Simulation summary

| Crystal | Space group | Case | Method | Remark | Result | expt. |
|---|---|---|---|---|---|---|
| HfFeRhAl | F-43m | - | LDA (VWN) | - | mean density of states in a window of roughly ±0.2 eV centred on EF 0.111 states/eV per atom | - |
| Ba2Ca2ZnCu | Pm | using the Ba2Ca2ZnCd cell parameters | HSE06 hybrid DFT | - | mean density of states in a window of roughly ±0.2 eV centred on EF 0.807 states/eV per atom | - |
| Hf2Mo3N4 | P-3m1 | - | r2SCAN meta-GGA | - | mean density of states in a window of roughly ±0.2 eV centred on EF 0.424 states/eV per atom | - |
| BaRu2SiP | I4mm | uniaxially strained by -1% along [001] | OFR2 | - | mean density of states in a window of roughly ±0.2 eV centred on EF 0.413 states/eV per atom; strain-induced change in total energy 0.353 meV/atom; stress along the uniaxial loading direction (positive for tension) -0.588 GPa | - |
| Sc4S3 | Cmmm | -4.5% biaxial strain in the (001) plane, other dimensions held | DFT (PBEsol) | - | mean density of states in a window of roughly ±0.2 eV centred on EF 0.412 states/eV per atom; strain-induced change in total energy 60.95 meV/atom; half-trace of the in-plane stress tensor (compression negative) -12.73 GPa | - |
| V5W2Cr | I4/mmm | at 6 GPa | DFT (PBEsol) | - | mean density of states in a window of roughly ±0.2 eV centred on EF 1.063 states/eV per atom | - |
| Re2MoTe6 | C2/m | P = 8 GPa | HSE06 hybrid DFT | - | mean density of states in a window of roughly ±0.2 eV centred on EF 0.320 states/eV per atom | - |
| HfTa2SiC4 | R3m | - | DFT (PBEsol) | doubtful: the average over energy may be far from the value at the Fermi level itself, and can even change the other way | mean density of states in a window of roughly ±0.2 eV centred on EF 0.185 states/eV per atom | - |
| LiMnI4 | P2/m | - | HSE06 hybrid DFT | - | mean density of states in a window of roughly ±0.2 eV centred on EF 0.158 states/eV per atom; spin polarisation of the electronic states near the Fermi level 96.49 %; max. atomic spin moment ms 4.277 μB | - |
| LaY2Co4Pb2 | C2/m | - | r2SCAN meta-GGA | doubtful: the average over energy may be far from the value at the Fermi level itself, and can even change the other way | mean density of states in a window of roughly ±0.2 eV centred on EF 0.676 states/eV per atom | - |
| Hf3Zr3PtLi | R3 | - | r2SCAN meta-GGA | - | mean density of states in a window of roughly ±0.2 eV centred on EF 1.213 states/eV per atom; stiffness matrix element C11 124.6 GPa; stiffness matrix element C12 99.84 GPa; stiffness matrix element C13 102.8 GPa; stiffness matrix element C33 113.8 GPa; stiffness matrix element C44 37.84 GPa | - |
| CoAg4Cu3 | P3m1 | - | r2SCAN meta-GGA | - | mean density of states in a window of roughly ±0.2 eV centred on EF 0.381 states/eV per atom; spin polarisation of the electronic states near the Fermi level -27.72 %; max. atomic spin moment ms 2.061 μB | - |
| Ba2LiAg3In4 | P-4m2 | - | r2SCAN meta-GGA | - | mean density of states in a window of roughly ±0.2 eV centred on EF 0.692 states/eV per atom | - |
| BaMgZn2 | R3m | uniaxially strained by +2% along [0001] | r2SCAN meta-GGA | - | mean density of states in a window of roughly ±0.2 eV centred on EF 0.704 states/eV per atom; average vF 4.215 10⁵ m/s; strain-induced change in total energy 1.622 meV/atom; stress along the uniaxial loading direction (positive for tension) 0.881 GPa | - |
| Hf3TaSn2 | P-3m1 | on the lattice of Ti3TaSn2 | revTPSS | - | mean density of states in a window of roughly ±0.2 eV centred on EF 0.486 states/eV per atom | - |
| lanthanum monogermanide | Cmcm | - | r2SCAN+SOC | - | mean density of states in a window of roughly ±0.2 eV centred on EF 0.798 states/eV per atom; average vF 3.171 10⁵ m/s | - |
| Nb3B4 | Immm | (010) in-plane biaxial strain of +2.4% | DFT (PBEsol) | - | mean density of states in a window of roughly ±0.2 eV centred on EF 0.293 states/eV per atom; strain-induced change in total energy 20.77 meV/atom; half-trace of the in-plane stress tensor (compression negative) 13.29 GPa | - |
| VTiNbS6 | Cm | uniaxially strained by -0.75% along [010] | DFT-LDA | - | mean density of states in a window of roughly ±0.2 eV centred on EF 0.910 states/eV per atom; max. atomic spin moment ms 0.000 μB | - |
| gamma-Nb4N3 | I4/mmm | +1.5% uniaxial strain along [110] | r2SCAN meta-GGA | - | mean density of states in a window of roughly ±0.2 eV centred on EF 0.370 states/eV per atom; strain-induced change in total energy 3.271 meV/atom; stress along the uniaxial loading direction (positive for tension) 5.814 GPa | - |
| Zr2TaSb | P4/mmm | - | rSCAN | - | mean density of states in a window of roughly ±0.2 eV centred on EF 0.515 states/eV per atom; average vF 4.469 10⁵ m/s | - |
| Eu2Au4GaGe3 | P-4m2 | - | MS-B86bl | - | mean density of states in a window of roughly ±0.2 eV centred on EF 1.083 states/eV per atom; spin polarisation of the electronic states near the Fermi level 63.03 %; max. atomic spin moment ms 6.514 μB | - |
| PdPt2Al | P4/mmm | - | r2SCAN meta-GGA | - | mean density of states in a window of roughly ±0.2 eV centred on EF 0.729 states/eV per atom; average vF 3.976 10⁵ m/s; arithmetic mean of the Voigt and Reuss shear moduli 84.35 GPa; aggregate Young's modulus Y (VRH) 225.0 GPa; stiffness matrix element C11 306.6 GPa; stiffness matrix element C12 188.8 GPa | - |
| ordered CuGeS0.5Se1.5 | Cmmm | using the Sn2Ge2SSe3 cell parameters | DFT (PBEsol) | - | mean density of states in a window of roughly ±0.2 eV centred on EF 0.780 states/eV per atom | - |
| RhCo3Al4 | P4/mmm | - | BLYP | - | mean density of states in a window of roughly ±0.2 eV centred on EF 0.499 states/eV per atom | - |
| SrAuBi | R3m | - | HISS+SOC | - | mean density of states in a window of roughly ±0.2 eV centred on EF 0.073 states/eV per atom | - |
| Re5Si | Cmmm | - | DFT (PBEsol) | - | mean density of states in a window of roughly ±0.2 eV centred on EF 1.017 states/eV per atom | - |
| V4TiC5 | R-3m | - | AM05 | - | mean density of states in a window of roughly ±0.2 eV centred on EF 0.418 states/eV per atom | - |
| Ti3SiGe | Cmcm | - | r2SCAN meta-GGA | - | mean density of states in a window of roughly ±0.2 eV centred on EF 0.786 states/eV per atom | - |
| L12 Fe3Pt | Pm-3m | under biaxial strain of +1% in the (111) plane, other dimensions fixed | DFT (PBEsol) | - | mean density of states in a window of roughly ±0.2 eV centred on EF 1.110 states/eV per atom; average vF 3.141 10⁵ m/s; spin polarisation of the electronic states near the Fermi level -54.11 %; max. atomic spin moment ms 2.733 μB; strain-induced change in total energy 2.723 meV/atom; half-trace of the in-plane stress tensor (compression negative) 4.265 GPa | unstrained Fe3Pt (Pm-3m): ordered moment 2.7 μB (for Fe) |
| CrFeSe2F2 | Pm | - | DFT-LDA | - | mean density of states in a window of roughly ±0.2 eV centred on EF 0.895 states/eV per atom; spin polarisation of the electronic states near the Fermi level -51.58 %; max. atomic spin moment ms 2.991 μB | - |
| L21 Ni2CuSn | - | - | r2SCAN+rVV10 | - | mean density of states in a window of roughly ±0.2 eV centred on EF 0.514 states/eV per atom; average vF 6.529 10⁵ m/s | - |
| ordered Ba0.5Sr0.5ZnSn | P-3m1 | under biaxial strain of -2.4% in the (0001) plane, other dimensions fixed | r2SCAN meta-GGA | - | mean density of states in a window of roughly ±0.2 eV centred on EF 0.232 states/eV per atom; strain-induced change in total energy 14.53 meV/atom; half-trace of the in-plane stress tensor (compression negative) -3.273 GPa | - |